| Compound | Space group | Case | measured | Functional | Volume [Å³ per atom] |
|---|---|---|---|---|---|
| KBaYWO6 | F-43m | - | - | HSE06 hybrid DFT | 14.4 |
| VNiPt2 | P4/mmm | - | - | DFT (PBEsol) | 13.3 |
| Zn3S2Se | P3m1 | +3% biaxial strain in the (0001) plane | - | PET-OMAD-S+D3(BJ) (machine-learned potential) | 20.4 |
| IrNiSi2 | Pmn21 | - | - | PET-OMat-S (machine-learned potential) | 13.5 |
| Pb2Sn2SeTe3 | R3m | - | - | MACE-MPA-0 (machine-learned potential) | 32.9 |
| Co2Ga3 | P-3m1 | - | - | HSE06 hybrid DFT | 13.3 |
| Hf2SnS6 | P-3m1 | at 1.5 GPa | - | SCAN+rVV10 | 21.5 |
| K2NiF4-type barium orthoplumbate | - | - | volume 17.44 Å³/atom (diffraction) | DFT (PBEsol) | 17.5 |
| Zr2CuAs4 | P-4m2 | +0.75% biaxial strain in the (001) plane | - | HISS | 18.4 |
| Zn2GeSiSb3P | P1 | - | - | PET-OMAD-S (machine-learned potential) | 25.2 |
| Ti4FeZn | P4/mmm | - | - | DFT (PBEsol) | 14.7 |
| Ga3InNAs3 | Pmm2 | - | - | HSE06 hybrid DFT | 20.7 |